Calculated properties

hybrid DFT (HSE06) predicts that Al3Sb2As (No. 8) has a theoretical direct gap Eg,dir of 1.235 eV and a hole eff. mass (directional harmonic avg.) of 0.228 m_0.

DFT (PBEsol) predicts that BaIrGe (No. 129) ((001) biaxial strain, ε = +1.5%) (remark: doubtful) has an elastic strain energy of 3.664 meV/atom.

DFT (r2SCAN) predicts that Cu3Au-type Pt3Mg has a wavenumber of the lowest-lying optical phonon at the Brillouin zone centre (negative if imaginary) of 117.2 1/cm, an electron-phonon coupling constant λ of 0.519 and an electron mean free path at 300 K of 6.318 nm.

DFT (PBEsol) gives dilithium peroxide (LiO) (No. 189) (+1% [1-100] uniaxial strain) a mean atomic volume of 8.1 Å3/atom. Experimentally, unstrained LiO (P63/mmc) has a volume of 8.47 Å³/atom (diffraction).

PET-OMat-S (machine-learned potential) predicts that NiAs-type PtSn (P63/mmc) (+0.75% biaxial strain in the (0001) plane) has an elastic strain energy of 1.674 meV/atom and a mean in-plane normal stress in the tension-positive convention of 1.644 GPa.

HSE12 gives Ba2Ir (No. 186) (remark: without LO-TO splitting) a highest Γ-point phonon frequency of 108 1/cm.

DFT (r2SCAN) gives FeAu5 (Cmmm) (on the lattice of PdAu5) (remark: without LO-TO splitting) a highest Γ-point phonon frequency of 160 1/cm.

DFT (PBEsol) gives NaRhSe2 (R-3m) an elastic stiffness coefficient c13 of 37.10 GPa, an elastic stiffness coefficient c33 of 62.50 GPa, an elastic stiffness coefficient c44 of 22.73 GPa, a polycrystalline Poisson's ratio ν (Hill average) of 0.292, a vL (polycrystal) of 4.040 km/s and a speed of sound (shear waves, polycrystal) of 2.188 km/s.

AM05 gives Ag4SrPbO4 (No. 5) a me* of 0.67 m_0.

HISS predicts that CoAgTe4 (P2/m) (at 0.5 GPa) has a DOS near EF (about ±0.2 eV) of 0.255 states/eV per atom.

vdW-DF3-opt1 gives ordered Ba0.5Ca0.5AuZn (No. 12) a DOS near EF (about ±0.4 eV) of 0.578 states/eV per atom.

DFT (PBEsol) predicts that Ag3SiF7 (No. 8) ((100) biaxial strain, ε = +1.5%) (remark: without LO-TO splitting) has a highest Γ-point phonon frequency of 691 1/cm.

mBEEF gives Ta3Mo2Co (P4/mmm) a theoretical E_gap of 0.00 eV.

DFT (PBEsol) gives Ga2AlP2As (No. 156) ((0001) biaxial strain, ε = +1.2%) an elastic strain energy of 3.041 meV/atom and a mean in-plane normal stress in the tension-positive convention of 2.070 GPa.

DFT (r2SCAN) gives ScAu4In (Cmmm) an electrical resistivity at 300 K of 15.7 μΩ-cm.

DFT (PBEsol) predicts that ScAgGa (No. 187) has a Debye characteristic temperature from elastic data of 345.6 K.

DFT (r2SCAN) gives ZnTe (F-43m) (+2.4% uniaxial strain along [001]) an elastic strain energy of 2.286 meV/atom and a uniaxial stress (tension positive) of 1.129 GPa.

optB88-vdW predicts that Sc6TaNbO2 (Fm-3m) has a mean atomic volume of 17.2 Å3/atom.

PBEsol+DMFT gives LiZrRhPb (F-43m) a maximum PM-phase persistent d-shell moment of 0.000 μB and a max. d-shell μ_inst of 1.186 μB.

optB88-vdW predicts that Fr2ZnF5 (No. 123) (remark: doubtful: it includes the strain energy of another functional's geometry) has a ΔHf of -2.44 eV/atom.

WC predicts that TiGe2O6 (No. 162) has a hole eff. mass (directional harmonic avg.) of 1.024 m_0.

r2SCAN+SOC gives In2GaBSb4 (No. 25) a DOS near EF (about ±0.4 eV) of 0.069 states/eV per atom.

PET-OMat-S (machine-learned potential) gives Mg3Sc4Hf (No. 123) a bulk modulus of 52 GPa.

DFT (PBEsol) gives NaSr2InI5Br (P1) a ΔHf of -1.56 eV/atom.